Calculated properties

crystal, space group, case, observed, theory, remark, result
Cu2AuSn, No. 123, -, -, DFT-r2SCAN, -, ΔH_f 0.04 eV/atom
In2Cu2BiSb, No. 115, pressurized to 1 GPa, -, DFT-HSE06, -, calculated band-gap energy 0.00 eV
Y3CoAg2, No. 123, -, -, r2SCAN+rVV10, -, total magnetic moment per atom 0.11 μB/atom
hcp niobium, -, -, Nb (Im-3m): volume = 17.98 Å³/atom (diffraction), DFT-PBEsol, -, mean atomic volume 18.0 A^3/atom
ordered Mg0.25Cd0.25Zn0.25Hg0.25Te, No. 25, "ε = +2% along [010], all other strain components zero", -, DFT-r2SCAN, -, m_h* (harmonic average over directions) 0.228 mₑ; E_strain 2.570 meV per atom; uniaxial stress σ (positive in tension) 1.309 GPa
HfFe2In, No. 123, constrained to the TiFe2In lattice, -, LDA (VWN), -, total magnetic moment per atom 0.19 μB/atom
ZrTeSe, No. 164, -, -, r2SCAN+rVV10, -, ΔH_f -1.31 eV/atom
CdZn7S5Se3, P3m1, -, -, DFT-PBEsol, -, mean atomic volume 21.1 A^3/atom
ordered Ge0.5Si2Sn0.5C2, No. 82, -, -, DFT-PBEsol, -, bulk elastic modulus 162 GPa
MgY2SnO6, No. 187, -, -, MACE-MPA-0 (machine-learned potential), -, bulk elastic modulus 141 GPa
BaZrHf2O7, C2, -, -, AM05, doubtful, electron effective mass m* 1.59 mₑ
Ba2FeCu3Ga10, No. 8, pressurized to 5 GPa, -, DFT (LDA), -, N(E) within ~0.4 eV of E_F 0.375 states/eV per atom
Pb2SnO4 (lead-tin yellow type I), No. 139, pressurized to 12 GPa, -, DFT-HSE06, -, mean atomic volume 14.0 A^3/atom
Ti3Ni2Cu, P-3m1, -, -, DFT-PBEsol, -, ΔH_f -0.27 eV/atom
Sn2TiO4, No. 135, +4.5% (001) biaxial strain, "Sn2TiO4 (P42/mbc): optical gap = 1.5 eV (roughly, the onset of the photovoltage, at an unstated temperature, by surface photovoltage spectroscopy, on a powder)", DFT-HSE06, -, calculated minimum direct band gap 2.250 eV
SnFeH, No. 51, -, -, DFT-r2SCAN, doubtful, orbital moment m_orb of the most strongly magnetic element 0.065 μ_B
Ru9Al, P-6m2, -0.5% biaxial strain in the (11-20) plane, -, MS1, -, N(E) within ~0.2 eV of E_F 0.740 states/eV per atom
In5GaN5As, No. 8, -2% (001) biaxial strain, -, DFT-r2SCAN, -, cell length a 13.20 angstrom; length of lattice vector b 3.506 angstrom; cell length c 8.708 angstrom; calculated density 6.732 g/cm^3; average distance from each atom to its closest neighbor 2.141 angstrom; d_min(Ga–first shell) 2.006 angstrom
C4H3BrN2, No. 14, pressurized to 2 GPa, "C4H3BrN2 (P21/c): a = 6.137 Å (single crystal, 193 K, single-crystal X-ray diffraction, on the paper's own axes)", r2SCAN+D3(BJ), -, cell length a 5.969 angstrom; length of lattice vector b 12.05 angstrom; cell length c 6.613 angstrom; calculated density 2.444 g/cm^3; average distance from each atom to its closest neighbor 1.243 angstrom; d_min(N–first shell) 1.329 angstrom
Cs2SnF4I2, No. 139, -, -, DFT-r2SCAN, doubtful, m_h* (harmonic average over directions) 1.567 mₑ
Li6PO5I, No. 216, +3% (001) biaxial strain, -, G0W0+BSE, -, electron–hole binding energy of the lowest direct excitonic state 0.740 eV; energy of the first bright exciton 7.392 eV; 589 nm refractive index with excitonic contributions included 1.754
CdI2-type hafnium diselenide, -, +3% uniaxial strain parallel to [0001], -, optB88-vdW, -, mean atomic volume 26.0 A^3/atom
Au4AgAl, No. 12, constrained to the Au4AgSn lattice, -, DFT-r2SCAN, -, average distance from each atom to its closest neighbor 2.895 angstrom; average nearest-neighbor distance at the 12-coordinate Al site 2.955 angstrom
ordered ZrAuAl0.25Ga0.75, No. 215, "ε = +3% along [001], all other strain components zero", -, DFT-HSE06, -, average distance from each atom to its closest neighbor 2.733 angstrom; d_min(Zr–first shell) 2.733 angstrom; d_max from Zr to its first coordination shell 2.758 angstrom